- A15 trichromium silicide, biaxially strained by -2% in the (111) plane: PET-OMAD-S (machine-learned potential) V/N 10.8 Å^3/atom; vs experiment: unstrained Cr3Si (Pm-3n): volume 11.81 Å³/atom (diffraction)
- Re₂TaTi in Pmmm: r²SCAN DOS near EF (about ±0.2 eV) 0.486 states/eV per atom, average Fermi velocity 6.065 10⁵ m/s, direction-averaged Drude plasma frequency 6.262 eV, orientation-averaged ρλ product 10.01 10⁻¹⁶ Ω m²